Calculated properties

compound  space group  system  functional  calculated band gap [eV]  experiment
ordered Mg0.5Cd0.5Te  I-42d  +3% axial strain in the [001] direction  PBE0  3.0  -
AgCoAl  I4mm  +4.5% equibiaxial strain in (001), other strain components zero  PBEsol  0.0  -
CdI2-type hafnium diselenide  -  -  GW (G₀W₀@LDA)  0.8  band gap = 1.13 eV (CdI2 type, indirect, optical absorption)
mercuric telluride  P3221  (0001)-plane biaxial strain: +2.25%  GW (G₀W₀@PBE)  0.7  unstrained HgTe (F-43m): band gap = 0 eV (a semimetal, at an unstated temperature)